Simulation summary

PBEsol+U predicts that rhombohedral CaPuO4 (11-20) (R-3m, rhombohedral) (5.8 Å thick film) has a maximum spin magnetic moment on a single atom of 2.844 μ_B. HSE06 hybrid DFT predicts that AgTlRhF6 (P312) has a maximum spin magnetic moment on a single atom of 0.759 μ_B. DFT (PBEsol) predicts that trigonal SrCoSeO6 (11-20) (P312, trigonal) (9.7 Å thick film) has a maximum spin magnetic moment on a single atom of 1.480 μ_B. HSE06+D3(BJ) predicts that monoclinic Nb2VS6 (Cm, monoclinic) has a maximum spin magnetic moment on a single atom of 1.579 μ_B. DFT-LDA predicts that tetragonal RbMoPO5Cl (P4/nmm, tetragonal) has a maximum spin magnetic moment on a single atom of 0.759 μ_B. In the lab, RbMoPO5Cl (P4/nmm) shows an ordered moment of 0.53 μB (for Mo, at 1.5 K, by neutron diffraction, on a powder). DFT (PBEsol) predicts that triclinic ReGe11N12O6 (P1, triclinic) has a maximum spin magnetic moment on a single atom of 0.397 μ_B. HLE17 predicts that neutral H at an interstitial site in tetragonal Rb2KNbO4 (I-42m, tetragonal) (calculated in a cell of 32 atoms) has a maximum spin magnetic moment on a single atom of 0.150 μ_B. r²SCAN+D3(BJ)-ATM gives rhombohedral Sr6V4AsO15 (R3m, rhombohedral) a maximum spin magnetic moment on a single atom of 0.357 μ_B. DFT (PBEsol) predicts that trigonal KGeVCl6 (11-20) (P312, trigonal) (13.0 Å thick film) (remark: doubtful: the result may have an error that comes from the set-up or the analysis) has a maximum spin magnetic moment on a single atom of 1.896 μ_B. vdW-DF2 gives Ba3MnNb2O9 (P-3m1) a maximum spin magnetic moment on a single atom of 4.371 μ_B. As measured, it has an ordered moment of 4.91 μB (for Mn, 1.5 K, neutron powder diffraction). HSE06 hybrid DFT predicts that Th3NpO4Se4 (I4mm) has a maximum spin magnetic moment on a single atom of 3.199 μ_B. AM05 gives rhombohedral CrGaB2O6 (R-3, rhombohedral) a maximum spin magnetic moment on a single atom of 2.815 μ_B. BEEF-vdW gives Mn4VFeGe2N2 (I422) a maximum spin magnetic moment on a single atom of 1.980 μ_B. r²SCAN+rVV10 gives rhombohedral LiLa2FeO6 (R-3, rhombohedral) (remark: not the ground state) a maximum spin magnetic moment on a single atom of 2.448 μ_B. HISS predicts that Sr3Fe2SnO9 (P-3) has a maximum spin magnetic moment on a single atom of 3.767 μ_B. HSE06 hybrid DFT gives Sb replacing Se in rhombohedral CsHSe (R3m, rhombohedral) (1 of 16 replaced) (remark: doubtful: the result may have an error that comes from the set-up or the analysis) a maximum spin magnetic moment on a single atom of 0.515 μ_B. r2SCAN meta-GGA predicts that cubic Co2GaGe (110) (Fm-3m, cubic) (4.0 Å thick film) (remark: doubtful) has a maximum spin magnetic moment on a single atom of 1.262 μ_B. MS1 gives NaFeGe2O6 pyroxene (remark: not the ground state) a maximum spin magnetic moment on a single atom of 4.172 μ_B. Experimentally, NaFeGe2O6 (C2/c) has an ordered moment of 4.09 μB (for Fe, at 2.5 K, by neutron diffraction). r²SCAN+rVV10 gives the (110) surface of NiMoO4 (Cmcm) (4.7 Å film) a maximum spin magnetic moment on a single atom of 1.645 μ_B. DFT-LDA gives a neutral Cd vacancy (next to 4 Te) in orthorhombic ordered Cd0.75Zn0.25S0.5Te0.5 (Pmm2, orthorhombic) (calculated in a cell of 32 atoms) a maximum spin magnetic moment on a single atom of 0.000 μ_B. HSE06 hybrid DFT gives UOTe (P4/nmm) a maximum spin magnetic moment on a single atom of 1.722 μ_B. Experimentally, it has an ordered moment of 2.7 μB (for U, 78 K). SCAN+rVV10 predicts that an isolated sheet of VPtSe3Te has a maximum spin magnetic moment on a single atom of 1.372 μ_B. DFT (PBEsol) gives a neutral Sb vacancy in orthorhombic ordered InP0.75Sb0.25 (Pmm2, orthorhombic) (calculated in a cell of 32 atoms) (remark: doubtful: the result may have an error that comes from the set-up or the analysis) a maximum spin magnetic moment on a single atom of 0.060 μ_B. r2SCAN meta-GGA predicts that CsVS2 (C2/c) has a maximum spin magnetic moment on a single atom of 0.000 μ_B. PBEsol+U predicts that defect antifluorite Li6CoO4 has a maximum spin magnetic moment on a single atom of 2.651 μ_B. B3LYP predicts that Re replacing Os in monoclinic Y4OsBr4 (C2/c, monoclinic) (1 of 4 replaced) has a maximum spin magnetic moment on a single atom of 0.074 μ_B. DFT (PBEsol) gives a (010)-oriented film of LiFePb2O6 (about 8 Å thick, orientation given in the ordered crystal's axes, with hafnium in place of the outermost lead) a maximum spin magnetic moment on a single atom of 2.700 μ_B. r2SCAN meta-GGA gives the (10-10) surface of BaV2CoO8 (P-3) (13.4 Å film) a maximum spin magnetic moment on a single atom of 0.802 μ_B. DFT (PBEsol) predicts that the (001) surface of ScCrO3 (Pnma) (5.0 Å film) (remark: not the ground state) has a maximum spin magnetic moment on a single atom of 2.352 μ_B. HSE06 hybrid DFT predicts that Pb replacing In (site 1 of 2) in monoclinic HgIn2Se2Te2 (C2, monoclinic) (1 of 10 replaced) has a maximum spin magnetic moment on a single atom of 0.155 μ_B. MVS gives Sb substituting for Te in Cs6OTe2 (P-3) (1 in 6) a maximum spin magnetic moment on a single atom of 0.300 μ_B. r2SCAN meta-GGA gives tetragonal KGdTe4 (100) (P4/nbm, tetragonal) (6.7 Å thick film) a maximum spin magnetic moment on a single atom of 7.092 μ_B.